- MoN$_{2}$Zr (space group Pnma): vdW-DF3-opt2 (remark: doubtful: it includes the strain energy of another functional's geometry) ΔE$_{f}$ -1.4 eV per atom
- Bi2SSe2 (space group Pnma), (100) surface, 11.5 Å film: DFT (PBEsol) IP 5.3 eV
- Rb2PdO2 (space group Cmc21), (010) surface, 11.2 Å film: hybrid DFT (HSE06) calculated energy gap 1.1 eV
- PdSnY (space group P$\bar{6}$2m): hybrid DFT (HSE06) ΔE$_{f}$ -1.1 eV per atom
- Ag$_{2}$RaSe$_{4}$Si (space group I222), (010) slab, 10.9-Å-thick slab: DFT (PBEsol) calculated E$_{g}$^dir 1.100 eV
- CoFe$_{6}$Mn$_{3}$Ni$_{5}$ (space group Cm): MEAM (force field) bulk modulus 172 GPa
- ZrTiO4 (space group P21): hybrid DFT (HSE06) calculated E$_{g}$^dir 4.330 eV [measured: ZrTiO4 (alloy, Pbcn): band gap 3.65 eV (diffuse reflectance at room temperature)]
- Ca2IrPd3Sn4 (space group P-4m2), Sr substituting for Ca, 1 in 8: DFT (r2SCAN) lattice constant a 4.419 Å, cell length c 11.28 Å, average distance from the impurity site to the 16 nearest atoms 3.502 Å, volumetric strain based on volume per atom 0.703 %